Li2MoTe4 in I-42m, at 4 GPa / HSE06 / calculated lowest direct bandgap 0.863 eV
AlSiGe2C3N in Pm, #6 / HSE06 / calculated lowest direct bandgap 4.046 eV / directional harmonic mean hole mass ⟨1/mh*⟩⁻¹ 0.536 m0
SrZrO3 in Cmcm / HSE06 / calculated lowest direct bandgap 5.112 eV
MgCdSnPbS4 in I-4, #82 / HSE06 / calculated lowest direct bandgap 1.682 eV / directional harmonic mean hole mass ⟨1/mh*⟩⁻¹ 0.731 m0
PbWO4 in C2/c, #15, lattice fixed to that of CeWO4 / HISS / calculated lowest direct bandgap 2.867 eV; vs experiment: unstrained PbWO4 (scheelite, I41/a): band gap = 3.9 eV
α-Li3N, (0001) in-plane biaxial strain of +2%, no out-of-plane cell relaxation / PBEsol / calculated lowest direct bandgap 1.250 eV
TaO2 in I41/a, #88 / HSE06 / calculated lowest direct bandgap 1.557 eV; vs experiment: TaO2 (P42/mnm): band gap = 0.3 eV (film, spectroscopic ellipsometry)
Zr2Sn3S2Se8 in P3m1 / LC-ωPBE / calculated lowest direct bandgap 6.185 eV
fergusonite LuNbO4 in C2/c, #15 / HSE06 / calculated lowest direct bandgap 5.401 eV / median photon energy of the optical transitions 10.04 eV
ordered In0.2Al0.8P0.2Sb0.8 in I-4, #82, at p = 1 GPa / M05 / calculated lowest direct bandgap 2.738 eV
PbHg2STe2 in Imm2, on the lattice of PbCd2STe2 / GW (G0W0 from r2SCAN) / calculated lowest direct bandgap 1.262 eV
Ba3As2N in P-62m / B3PW91 / calculated lowest direct bandgap 1.378 eV
C8H6F3NO in P-1 / evGW@r2SCAN / calculated lowest direct bandgap 6.945 eV
NaTaF6 in Fm-3m / HSE06 / calculated lowest direct bandgap 8.598 eV
UCu2P2O10 in C2/m, +1% biaxial strain in the (010) plane / HSE06 / calculated lowest direct bandgap 3.952 eV / maximum spin magnetic moment on a single atom 0.788 Bohr magnetons
Cd2TiO4 in P4322, on the lattice of Zn2TiO4 / HSE06 / calculated lowest direct bandgap 3.734 eV
Ag2HgSiSe2Te2 in Pm, #6 / M06-SX / calculated lowest direct bandgap 0.713 eV
ordered Y3Sc0.5In0.5N4 in P2/m, #10, -1.6% [100] uniaxial strain / GW (G0W0 from PBEsol) / calculated lowest direct bandgap 1.108 eV
AsNO in Cc, on the lattice of PNO / DD-r2SCANH / calculated lowest direct bandgap 6.231 eV
InS in P63/mmc, #194, at p = 8 GPa / HSE06+D3 / calculated lowest direct bandgap 2.150 eV / directional harmonic mean hole mass ⟨1/mh*⟩⁻¹ 0.394 m0; vs experiment: InS (β, orthorhombic) at ambient pressure: smallest direct gap = 2.58 eV
C8H5ClN4 in P-1, #2 / DD-r2SCANH / calculated lowest direct bandgap 5.377 eV
AlGaS2Te in Pmm2, #25 / rev-vdW-DF2 / calculated lowest direct bandgap 2.337 eV
Au2GeSe3 in Cmc21, #36, biaxial ε∥ = +0.75%, (100) plane / HSE06+D3(BJ) / calculated lowest direct bandgap 1.912 eV
C24H28N2O4 in C2/c, #15 / SCAN0 / calculated lowest direct bandgap 3.249 eV
AuGaSnSe4 in I-4, #82 / evGW0@PBEsol / calculated lowest direct bandgap 1.206 eV
InGaO3 in P61, #169, -3% strain along [0001], no Poisson relaxation / HSE06 / calculated lowest direct bandgap 3.708 eV / strain energy Es 5.424 meV atom⁻¹ / uniaxial stress σ (positive in tension) -3.380 GPa; vs experiment: unstrained InGaO3 (β-Ga2O3 type, C2/m): band gap = 3.3 eV (approximate)
CaS2C2O6F6 in R-3, #148, biaxial ε∥ = +2.4%, (0001) plane / TASK / calculated lowest direct bandgap 9.241 eV
berndtite (SnS2) in P-3m1, #164, applied [1-100]–[11-20] shear of +2.4% / GLLB-SC / calculated lowest direct bandgap 3.082 eV; vs experiment: unstrained SnS2 (CdI2 type (C6), P-3m1): smallest direct gap = 2.88 eV (direct transition, optical absorption)
BaAl2In2O7 in P63/m, #176, at p = 4.5 GPa / rev-vdW-DF2 / calculated lowest direct bandgap 3.202 eV
Al4NPAs2 in P-4m2, #115 / N12-SX / calculated lowest direct bandgap 1.444 eV / median photon energy of the optical transitions 5.719 eV
beta-Mg2SiO4, at p = 20 GPa / HSE06 / calculated lowest direct bandgap 7.339 eV / median photon energy of the optical transitions 15.63 eV; vs experiment: Mg2SiO4 (forsterite, Pnma) at ambient pressure: band gap = 8.8 eV (298 K, approximate value)
Ga5Al3As8 in R3m, R3m order with 12% unlike pairs / MS0 / calculated lowest direct bandgap 1.167 eV